{"formula": "Ca3YSi4", "sg": "No. 25", "xc": "r2SCAN", "remark": "the magnetic order is undecided", "maximum magnetic moment on an individual atom [μB]": 0.14, "magnetization [T]": 0.05, "Fermi-level spin polarization magnitude [%]": 13}
{"formula": "Fe2TaO5", "sg": "P-1", "xc": "r2SCAN+U", "maximum magnetic moment on an individual atom [μB]": 3.83, "magnetization [T]": 0.00, "lowest energy among non-FM spin configurations, referenced to FM [meV per magnetic atom]": -65}
{"formula": "PaMnCSb", "sg": "No. 129", "xc": "r2SCAN", "maximum magnetic moment on an individual atom [μB]": 4.01, "magnetization [T]": 0.00, "lowest energy among non-FM spin configurations, referenced to FM [meV per magnetic atom]": -299}
{"formula": "TbCo3B2", "sg": "P6/mmm", "xc": "r2SCAN+rVV10", "remark": "4f moments left out", "maximum magnetic moment on an individual atom [μB]": 0.61, "magnetization [T]": 0.00, "Fermi-level spin polarization magnitude [%]": 0.00, "lowest energy among non-FM spin configurations, referenced to FM [meV per magnetic atom]": -16, "experiment": "ordered moment = 5.4 μB (for Tb, neutron scattering), saturation moment per atom = 1.03 μB"}
{"formula": "CuNOF4", "sg": "C2/m", "xc": "r2SCAN+rVV10", "maximum magnetic moment on an individual atom [μB]": 1.13, "magnetization [T]": 0.00, "lowest energy among non-FM spin configurations, referenced to FM [meV per magnetic atom]": -187}
{"formula": "Mg7NiO8", "sg": "No. 166", "xc": "r2SCAN+U", "remark": "the magnetic order is undecided", "maximum magnetic moment on an individual atom [μB]": 1.69, "magnetization [T]": 0.16, "lowest energy among non-FM spin configurations, referenced to FM [meV per magnetic atom]": 0.0}
{"formula": "copper(II) tantalate", "sg": "No. 14", "xc": "r2SCAN+U", "maximum magnetic moment on an individual atom [μB]": 0.75, "magnetization [T]": 0.00, "lowest energy among non-FM spin configurations, referenced to FM [meV per magnetic atom]": -5.2}
{"formula": "IrPd4ZnGe", "sg": "No. 123", "xc": "r2SCAN", "remark": "the magnetic order is undecided", "maximum magnetic moment on an individual atom [μB]": 0.69, "magnetization [T]": 0.15, "Fermi-level spin polarization magnitude [%]": 26, "lowest energy among non-FM spin configurations, referenced to FM [meV per magnetic atom]": 4}
{"formula": "HfVN3", "sg": "P63/mmc", "xc": "r2SCAN", "maximum magnetic moment on an individual atom [μB]": 0.08, "magnetization [T]": 0.02, "Fermi-level spin polarization magnitude [%]": 25}
{"formula": "CaMnSiS4", "sg": "No. 40", "xc": "r2SCAN", "maximum magnetic moment on an individual atom [μB]": 4.20, "magnetization [T]": 0.00, "lowest energy among non-FM spin configurations, referenced to FM [meV per magnetic atom]": -26}
{"formula": "Gd6WO12", "sg": "R-3", "xc": "r2SCAN", "maximum magnetic moment on an individual atom [μB]": 6.83, "magnetization [T]": 0.00, "lowest energy among non-FM spin configurations, referenced to FM [meV per magnetic atom]": -5}
{"formula": "2H-barium cobaltate", "sg": "No. 194", "xc": "r2SCAN+U", "remark": "the magnetic order is undecided", "maximum magnetic moment on an individual atom [μB]": 0.97, "magnetization [T]": 0.18, "lowest energy among non-FM spin configurations, referenced to FM [meV per magnetic atom]": 0.0, "experiment": "ordered moment = 0.53 μB (for Co, by neutron diffraction, on a powder)"}
{"formula": "Sr2VO4", "sg": "Pna21", "xc": "r2SCAN+U", "maximum magnetic moment on an individual atom [μB]": 0.72, "magnetization [T]": 0.00, "lowest energy among non-FM spin configurations, referenced to FM [meV per magnetic atom]": -2}
{"formula": "lithium vanadium oxyfluoride", "sg": "No. 164", "xc": "r2SCAN+U", "remark": "the magnetic order is undecided", "maximum magnetic moment on an individual atom [μB]": 1.47, "magnetization [T]": 0.00}
{"formula": "monostrontium ruthenate", "sg": "No. 63", "xc": "r2SCAN", "maximum magnetic moment on an individual atom [μB]": 1.02, "magnetization [T]": 0.00, "lowest energy among non-FM spin configurations, referenced to FM [meV per magnetic atom]": -128, "experiment": "SrRuO3 (Pnma): ordered moment = 1.4 μB (for Ru, at a low temperature, by neutron diffraction, on a powder); SrRuO3 (orthorhombic, Pnma): saturation magnetisation = 0.25 T (0 K)"}
{"formula": "NbV2O7", "sg": "No. 205", "xc": "r2SCAN", "remark": "the magnetic order is undecided", "maximum magnetic moment on an individual atom [μB]": 0.26, "magnetization [T]": 0.06, "Fermi-level spin polarization magnitude [%]": 60, "lowest energy among non-FM spin configurations, referenced to FM [meV per magnetic atom]": 4}
{"formula": "Cu2AuVSe4", "sg": "P-3m1", "xc": "r2SCAN", "remark": "the magnetic order is undecided", "maximum magnetic moment on an individual atom [μB]": 1.76, "magnetization [T]": 0.12, "Fermi-level spin polarization magnitude [%]": 33, "lowest energy among non-FM spin configurations, referenced to FM [meV per magnetic atom]": 2}
{"formula": "ScZr", "sg": "No. 166", "xc": "r2SCAN+D4", "maximum magnetic moment on an individual atom [μB]": 0.10, "magnetization [T]": 0.00, "Fermi-level spin polarization magnitude [%]": 0.00, "lowest energy among non-FM spin configurations, referenced to FM [meV per magnetic atom]": -6}
{"formula": "SrFeO4", "sg": "I41/a", "xc": "r2SCAN", "maximum magnetic moment on an individual atom [μB]": 1.27, "magnetization [T]": 0.00, "lowest energy among non-FM spin configurations, referenced to FM [meV per magnetic atom]": -10}
{"formula": "YCoB4", "sg": "No. 55", "xc": "r2SCAN", "maximum magnetic moment on an individual atom [μB]": 0.94, "magnetization [T]": 0.00, "Fermi-level spin polarization magnitude [%]": 0.00, "lowest energy among non-FM spin configurations, referenced to FM [meV per magnetic atom]": -24}
{"formula": "Sr3LaAgMn2O9", "sg": "No. 107", "xc": "r2SCAN+U", "maximum magnetic moment on an individual atom [μB]": 2.57, "magnetization [T]": 0.00, "Fermi-level spin polarization magnitude [%]": 0.00, "lowest energy among non-FM spin configurations, referenced to FM [meV per magnetic atom]": -16}
{"formula": "AlCrP2O2N4", "sg": "No. 11", "xc": "r2SCAN", "maximum magnetic moment on an individual atom [μB]": 2.35, "magnetization [T]": 0.00, "lowest energy among non-FM spin configurations, referenced to FM [meV per magnetic atom]": -119}
{"formula": "KNa2CaFe2(PO4)3", "sg": "No. 15", "xc": "r2SCAN+U", "maximum magnetic moment on an individual atom [μB]": 3.43, "magnetization [T]": 0.00, "lowest energy among non-FM spin configurations, referenced to FM [meV per magnetic atom]": -3}
{"formula": "Zn3Mn5O8", "sg": "P-4", "xc": "r2SCAN+U", "maximum magnetic moment on an individual atom [μB]": 4.02, "magnetization [T]": 0.00, "lowest energy among non-FM spin configurations, referenced to FM [meV per magnetic atom]": -118}